crystal & space group & system & method & volume [Å^3/atom] & observed \\
\hline
rhombohedral Ga$_3$Al$_2$Sb$_4$As & R3m, #160 & - & LDA & 27 & - \\
monoclinic ordered SnS$_{0.5}$Te$_{0.5}$ & Pm, #6 & - & PET-MAD-S 1.6 (machine-learned potential) & 30 & - \\
Ga5AsSb4 & R3m & - & PET-OMAD-S (machine-learned potential) & 27 & - \\
orthorhombic TaTiSiGe & Pmm2, #25 & - & PBEsol & 15 & - \\
antifluorite sodium selenide & - & - & PET-OMat-S (machine-learned potential) & 27 & volume 26.31 Å³/atom (diffraction) \\
monoclinic ordered Zr$_{0.25}$Ti$_{0.75}$O$_2$ & Cm, #8 & +1.6% biaxial strain parallel to (100) & PET-OMat-S (machine-learned potential) & 13 & - \\
CdHgSeTe & R3m & at 2 GPa & LDA & 30 & - \\
Pb6CdZnSe8 & P2/m & +3% biaxial strain in the (001) plane & PBE & 29 & - \\
trigonal ordered Si$_{0.5}$Sn$_{0.5}$ & P3m1, #156 & - & PBEsol & 27 & - \\
tetragonal NaBaIn$_2$GaP$_4$ & P$\bar{4}$2m, #111 & under uniaxial strain of -4.5% in the [001] direction & PET-MAD-S 1.6 (machine-learned potential) & 27 & - \\
rutile niobium dioxide & P4$_2$/mnm, #136 & under an applied pressure of 4 GPa & r2SCAN & 12 & NbO2 (I41/a) at ambient pressure: volume 11.59 Å³/atom (diffraction) \\
L11 NiCu & R-3m & - & PBE & 11 & - \\
CoAuIn4 & R-3m & - & PBE & 22 & - \\
tetragonal FeCo$_4$Ni$_3$ & P$\bar{4}$m2, #115 & - & MEAM (force field) & 11 & - \\
tetragonal PbTiO$_2$Te & P4/mmm, #123 & - & PBEsol & 18 & - \\
orthorhombic ordered KCl$_{0.75}$Br$_{0.25}$ & Pmmm, #47 & -1.2% biaxial strain parallel to (010) & LDA & 25 & - \\
cubic Pd$_2$AuBi & Fm$\bar{3}$m, #225 & - & PBEsol & 18 & - \\
tetragonal YSi$_2$NbO$_8$ & I$\bar{4}$, #82 & -0.75% biaxial strain parallel to (100) & SevenNet-0+D3(BJ) (machine-learned potential) & 10 & - \\
YNi2Si2 & I4/mmm & - & PET-OMat-S (machine-learned potential) & 15 & volume 14.97 Å³/atom (diffraction) \\
trigonal ordered Mg$_{0.5}$Zn$_{0.5}$Se & P3m1, #156 & under uniaxial strain of +1% in the [1$\bar{1}$00] direction & PBEsol+U & 24 & - \\
cubic Ga$_3$O$_4$ & Fd$\bar{3}$m, #227 & under uniaxial strain of -0.8% in the [001] direction & GFN1-xTB (tight binding) & 12 & - \\
Mo & Im-3m & - & r2SCAN & 16 & volume 15.59 Å³/atom (diffraction) \\
tetragonal FeSb$_2$ (iron diantimonide) & I4/mcm, #140 & under uniaxial strain of +1% in the [001] direction & MACE-MPA-0 (machine-learned potential) & 20 & unstrained FeSb2 (Pnnm): volume 20.32 Å³/atom (diffraction) \\
rhombohedral ordered CdS$_{0.5}$Te$_{0.5}$ & R3m, #160 & - & Stillinger-Weber (force field) & 29 & - \\